Simulation summary

CsCuZrS3 (Cmcm) by r2SCAN+rVV10 => calculated band gap 0.85 eV; vs expt.: band gap = 1.42 eV (diffuse reflectance)
trigonal CdSb4Te7 (P-3m1) by r2SCAN+D4 => calculated band gap 0.37 eV
perovskite gadolinium scandate by DFT-HSE06 => calculated band gap 6.18 eV
cubic Pd7Li (Fm-3m) by DFT-r2SCAN => calculated band gap 0.00 eV
ScInSe3 (Cmc21) by DD-r2SCANH with spin-orbit coupling => calculated band gap 1.50 eV
matlockite-type barium fluorobromide by G0W0 with spin-orbit coupling => calculated band gap 7.60 eV; vs expt.: optical gap = 7.6 eV (excitation spectrum threshold)
triclinic In2Zn3O6 (P1) by DD-r2SCANH with spin-orbit coupling => calculated band gap 3.23 eV; vs expt.: In2Zn3O6 (lamellar, wurtzite-type ZnO slabs interspersed with InO3 lamella, R-3m): band gap = 2.6 eV
Cd2SeS (I-42d) by DFT-HSE06 => calculated band gap 1.76 eV
orthorhombic Fe2BaOS2 (Pmmn) by DFT-HSE06 => calculated band gap 2.49 eV
1T-tin diselenide (P-3m1) by r2SCAN+rVV10 => calculated band gap 0.90 eV; vs expt.: band gap = 1.21 eV (1T layered hexagonal (trigonal), 77.6 K, scanning tunneling spectroscopy)
Lu2MgS4 (Fd-3m) by DFT-HSE06 => calculated band gap 2.88 eV
orthorhombic MgTeO4 (Pbcn) by G0W0 with spin-orbit coupling => calculated band gap 4.95 eV
trigonal Mg3SeS2 (P-3m1) by DFT-HSE06 => calculated band gap 2.94 eV
KZnAs (P63/mmc) by DFT-HSE06 => calculated band gap 1.24 eV
CaBeSn2As4 (I-4) by G0W0 with spin-orbit coupling => calculated band gap 1.00 eV
orthorhombic CaRaF4 (Cmc21) by DFT-HSE06 => calculated band gap 8.25 eV